compound & symmetry & case & theory & result & expt. \\
\hline
spinel FeCr$_{2}$S$_{4}$ & - & - & r²SCAN & a-axis length 9.957 angstrom; ρ 3.877 g cm⁻³; mean nearest-neighbour (NN) spacing 2.331 angstrom & a = 9.998 Å (295 K, high-resolution synchrotron powder diffraction), density 3.83 g/cm³ (daubréelite) \\
Ag$_{10}$CoPb$_{3}$O$_{12}$ (silver cobalt lead oxide) & C2, no. 5 & - & PBE+U & a-axis length 14.17 angstrom; lattice parameter b 10.25 angstrom; lattice constant c 5.906 angstrom; lattice parameter β (conventional cell) 114.6 degrees & - \\
WAsBr & - & isolated sheet & PBEsol & a-axis length 3.097 angstrom; lattice parameter b 6.017 angstrom; mean nearest-neighbour (NN) spacing 2.583 angstrom; thickness between the outermost atoms 3.940 angstrom; minimum first-shell distance around W 2.561 angstrom; distance from W to its farthest first-shell neighbor 3.097 angstrom & - \\
Ge$_{8}$S$_{2}$Se$_{5}$Te & Pm, no. 6 & under uniaxial strain of +2% in the [100] direction & rev-vdW-DF2 & a-axis length 8.933 angstrom; lattice parameter b 3.863 angstrom; lattice constant c 11.02 angstrom; ρ 5.100 g cm⁻³; mean nearest-neighbour (NN) spacing 2.551 angstrom; minimum first-shell distance around Te 2.749 angstrom & - \\
La2VMoN4 & P-6m2 & - & PBEsol & a-axis length 3.066 angstrom; lattice constant c 11.89 angstrom; ρ 8.250 g cm⁻³; mean nearest-neighbour (NN) spacing 2.211 angstrom; minimum first-shell distance around N 2.106 angstrom; distance from N to its farthest first-shell neighbor 2.574 angstrom & - \\
MgCr$_{4}$O$_{8}$ (magnesium chromium oxide) & F$\bar{4}$3m, no. 216 & non-spin-polarized & PBE & a-axis length 7.968 angstrom; ρ 4.730 g cm⁻³; mean nearest-neighbour (NN) spacing 1.906 angstrom & - \\
Mg3Zn3SSe5 & Cm & +1.5% biaxial strain in the (001) plane & r²SCAN & a-axis length 7.140 angstrom; lattice parameter b 12.37 angstrom; lattice constant c 7.017 angstrom; ρ 3.962 g cm⁻³; mean nearest-neighbour (NN) spacing 2.468 angstrom; minimum first-shell distance around Zn 2.412 angstrom & - \\
intermetallic CoSn$_{2}$ & I4/mcm, no. 140 & ε$_{biax}$ = -1.5% in the (001) plane & PBEsol & a-axis length 6.184 angstrom; lattice constant c 5.457 angstrom; ρ 9.433 g cm⁻³; mean nearest-neighbour (NN) spacing 2.678 angstrom; minimum first-shell distance around Co 2.678 angstrom; distance from Co to its farthest first-shell neighbor 2.728 angstrom & unstrained CoSn2 (C16, I4/mcm): a = 6.363, c = 5.456 Å \\
NbNiP & Pnma & - & PBE & a-axis length 6.141 angstrom; lattice parameter b 3.602 angstrom; lattice constant c 7.114 angstrom & - \\
K$_{2}$NaAlAs$_{2}$ (potassium sodium aluminum arsenide) & Ibam, no. 72 & - & PBE & a-axis length 6.808 angstrom; lattice parameter b 15.11 angstrom; lattice constant c 6.522 angstrom; ρ 2.752 g cm⁻³; mean nearest-neighbour (NN) spacing 2.892 angstrom & density 2.85 g/cm³ (orthorhombic, X-ray density) \\
TaNbO5 & Cm & - & PBEsol & a-axis length 12.94 angstrom; lattice parameter b 3.835 angstrom; lattice constant c 3.903 angstrom; ρ 6.068 g cm⁻³; mean nearest-neighbour (NN) spacing 1.883 angstrom; lattice parameter β (conventional cell) 90.49 degrees & - \\
NaLaZr$_{2}$O$_{6}$ (sodium lanthanum zirconium oxide) & Imm2, no. 44 & - & r²SCAN & a-axis length 5.808 angstrom; lattice parameter b 8.095 angstrom; lattice constant c 5.752 angstrom; ρ 5.408 g cm⁻³; mean nearest-neighbour (NN) spacing 2.149 angstrom & - \\
HfTiO$_{4}$ (hafnium titanium oxide) & Pmn2$_{1}$, no. 31 & under uniaxial strain of +1.5% in the [010] direction & PBEsol & a-axis length 3.888 angstrom; lattice parameter b 6.301 angstrom; lattice constant c 9.091 angstrom; ρ 4.330 g cm⁻³; mean nearest-neighbour (NN) spacing 1.885 angstrom; minimum first-shell distance around Hf 1.951 angstrom & unstrained HfTiO4 (Pbcn): density 7.21 g/cm³ \\
CdHg$_{2}$Zn$_{2}$Te$_{5}$ (cadmium mercury zinc telluride) & Imm2, no. 44 & under uniaxial strain of +2.25% in the [100] direction & PBEsol & a-axis length 4.570 angstrom; lattice parameter b 4.474 angstrom; lattice constant c 31.24 angstrom; ρ 6.667 g cm⁻³; mean nearest-neighbour (NN) spacing 2.730 angstrom; minimum first-shell distance around Zn 2.655 angstrom & - \\
InAlB2N4 & Pm & +2% biaxial strain in the (010) plane & r²SCAN & a-axis length 5.085 angstrom; lattice parameter b 2.740 angstrom; lattice constant c 6.241 angstrom; ρ 4.289 g cm⁻³; mean nearest-neighbour (NN) spacing 1.630 angstrom; minimum first-shell distance around B 1.475 angstrom & - \\
HfMoCN & P3m1 & -3.6% biaxial strain in the (0001) plane & r²SCAN & a-axis length 3.004 angstrom; lattice constant c 5.698 angstrom; ρ 11.21 g cm⁻³; mean nearest-neighbour (NN) spacing 2.202 angstrom; minimum first-shell distance around N 2.233 angstrom; distance from N to its farthest first-shell neighbor 2.267 angstrom & - \\